Calculations on alpha-germanium monosulfide (No. 62) (at 2 GPa) with HSE yield a computed direct band gap of 1.643 eV. When GeS (Pnma) at ambient pressure is measured, the smallest direct gap is 1.59 eV (single crystal, 295 K, photoreflectance).
Calculations on rhombohedral TiSn₃S₈ (No. 166) with HSE yield a computed direct band gap of 1.452 eV.